Co2GeSi (P4/mmm), at 8 GPa
functional: DFT-LDA
net magnetic moment: 0.2 μB per atom

Se2 Te2 V1 Zr1, sheet, +2.4% equibiaxial in-plane strain
functional: PW91
net magnetic moment: 0.2 μB per atom

hexagonal As1 Mn1 Ru1 (#189), at 1.5 gigapascals
functional: DFT-LDA
net magnetic moment: 1.2 μB per atom
lab value: As1 Mn1 Ru1 (P-62m) at ambient pressure: saturation moment per atom = 1.32 μB (powder, saturation magnetization)

full-Heusler CrCo₂Al, +1.5% (111) biaxial strain, out-of-plane dimension fixed
functional: DFT (PBEsol)
net magnetic moment: 0.8 μB per atom
lab value: unstrained CrCo2Al (Fm-3m): saturation moment per atom = 0.325 μB (low temperature compared to Tc, SQUID magnetometry)

Fe3RhN (Pm-3m)
functional: DFT (PBEsol)
net magnetic moment: 1.6 μB per atom
lab value: saturation moment per atom = 1.66 μB (powder, saturation magnetisation)

rhombohedral Ni1 Pd1 (#166)
functional: r²SCAN+rVV10
net magnetic moment: 0.6 μB per atom

hexagonal O4 V1 W1 (#187)
functional: PBE+U
net magnetic moment: 0.2 μB per atom

orthorhombic B1 Fe1 Ni1 (#69)
functional: RPBE
net magnetic moment: 0.6 μB per atom

rhombohedral MnSnO₃ (manganese metastannate) (#161)
functional: RPBE+U
net magnetic moment: 0.0 μB per atom

orthorhombic Fe1 Mn1 Ni2 (#47), +2.25% shear deformation between [001] and [010]
functional: DFT (PBEsol)
net magnetic moment: 0.0 μB per atom

rhombohedral H6 La1 Nd1 (#166)
functional: DFT (PBEsol)
net magnetic moment: 0.4 μB per atom

cubic Al1 C1 Mn3 (#221), -2.4% uniaxial strain parallel to [110]
functional: DFT (PBE)
net magnetic moment: 0.8 μB per atom
lab value: unstrained Al1 C1 Mn3 (Pm-3m): saturation moment per atom = 0.726 μB (powder, 77 K, Faraday balance)

hexagonal Co4 Ge1 Mg1 (#187)
functional: DFT (PBE)
remark: doubtful
net magnetic moment: 0.7 μB per atom

monoclinic Co1 O4 Zn3 (#6)
functional: DFT (PBEsol)
net magnetic moment: 0.0 μB per atom

CaRuO3 (I4/mcm)
functional: DFT (PBE)
net magnetic moment: 0.4 μB per atom

cubic Cu4 Mo1 Ti1 (#216)
functional: DFT (PBEsol)
net magnetic moment: 0.1 μB per atom

orthorhombic Co3 Ir2 (#71), (001) biaxial strain, ε = -1.5%
functional: DFT (r2SCAN)
net magnetic moment: 1.2 μB per atom

rhombohedral Bi1 La1 O6 Ru2 (#155), at 7.5 gigapascals
functional: LAK
net magnetic moment: 0.2 μB per atom

VOTe (Pmn21), on the lattice of TaOTe
functional: DFT (PBEsol)
net magnetic moment: 0.4 μB per atom

hexagonal Ba1 Mn2 O6 Sr1 (#187)
functional: LDA+U
remark: not the ground state
net magnetic moment: 0.6 μB per atom

trigonal Al2 Co1 (#164)
functional: DFT (PBEsol)
net magnetic moment: 0.1 μB per atom

orthorhombic Hf1 Ir1 Nb1 O8 V1 (#47)
functional: DFT (PBEsol)
net magnetic moment: 0.1 μB per atom

antiperovskite Mn₃PdN
functional: DFT (PBEsol)
remark: not the ground state
net magnetic moment: 1.7 μB per atom

Al1 Ga1 Mn1 S4, sheet, in the MnGaAlSe₄ lattice
functional: DFT (PBE)
net magnetic moment: 0.6 μB per atom